Simulation summary

Crystal  Symmetry  System  Method  Result  observed
MgAs4  P41212  -  HSEsol  calculated smallest valence-to-conduction band separation at the same k-point 1.44 eV; ρ$_{calc}$ 4.73 g/cc; decomposition energy (negative if stable) -49 meV atom⁻¹  density = 4.62 g/cm³
ordered Ga$_{0.25}$Al$_{0.75}$N  #31  -  hybrid DFT (HSE06)  calculated smallest valence-to-conduction band separation at the same k-point 4.98 eV; bandgap calculated with spin–orbit coupling (SOC) 4.97 eV; ρ$_{calc}$ 4.04 g/cc; decomposition energy (negative if stable) 2 meV atom⁻¹  Ga0.25Al0.75N (alloy, wurtzite, P63mc): band gap = 5.25 eV (film, 300 K, deep-UV photoluminescence)
ZnBe$_{3}$Se$_{4}$  #115  -  hybrid DFT (HSE06)  calculated smallest valence-to-conduction band separation at the same k-point 3.42 eV; bandgap calculated with spin–orbit coupling (SOC) 3.28 eV; ρ$_{calc}$ 4.59 g/cc; decomposition energy (negative if stable) 25 meV atom⁻¹  -
Rb4Re2O9  C2  no spin  r2SCAN0  calculated smallest valence-to-conduction band separation at the same k-point 5.11 eV; ρ$_{calc}$ 5.16 g/cc  -
Zn$_{4}$H$_{2}$SCl$_{4}$  #82  -  hybrid DFT (HSE06)  calculated smallest valence-to-conduction band separation at the same k-point 5.30 eV; ρ$_{calc}$ 2.68 g/cc; decomposition energy (negative if stable) 53 meV atom⁻¹  -
InAl$_{2}$BiSb$_{2}$  #156  -  hybrid DFT (HSE06)  calculated smallest valence-to-conduction band separation at the same k-point 0.44 eV  -
CsMg$_{6}$Al$_{5}$Te$_{14}$  #1  -  r2SCANh  calculated smallest valence-to-conduction band separation at the same k-point 3.26 eV; ρ$_{calc}$ 4.11 g/cc  -
CaMg$_{2}$Bi$_{2}$  #164  -  hybrid DFT (HSE06)  calculated smallest valence-to-conduction band separation at the same k-point 1.07 eV  -
Cs2WO4  Pnma  -  hybrid DFT (HSE06)  calculated smallest valence-to-conduction band separation at the same k-point 6.40 eV; bandgap calculated with spin–orbit coupling (SOC) 6.40 eV  -
ScGeAsO$_{6}$  #149  -  hybrid DFT (HSE06)  calculated smallest valence-to-conduction band separation at the same k-point 5.64 eV  -
SrBr2  P4/n  -  hybrid DFT (HSE06)  calculated smallest valence-to-conduction band separation at the same k-point 5.54 eV  -
TiWO5  P21/c  -  hybrid DFT (HSE06)  calculated smallest valence-to-conduction band separation at the same k-point 3.97 eV  -
CuMoO4  C2/c  -  r2SCAN+U  calculated smallest valence-to-conduction band separation at the same k-point 2.53 eV  -
PbThMo$_{10}$Re$_{2}$Se$_{6}$S$_{10}$  #2  -  hybrid DFT (HSE06)  calculated smallest valence-to-conduction band separation at the same k-point 1.54 eV  -
Ga4Sb3As  I-42m  -  hybrid DFT (HSE06)  calculated smallest valence-to-conduction band separation at the same k-point 0.88 eV  GaAs0.25Sb0.75 (alloy, F-43m): band gap = 0.68 eV (polycrystal, 300 K, optical)
Cr4Ti5SiO18  P-1  -  r2SCAN+U  calculated smallest valence-to-conduction band separation at the same k-point 2.26 eV  -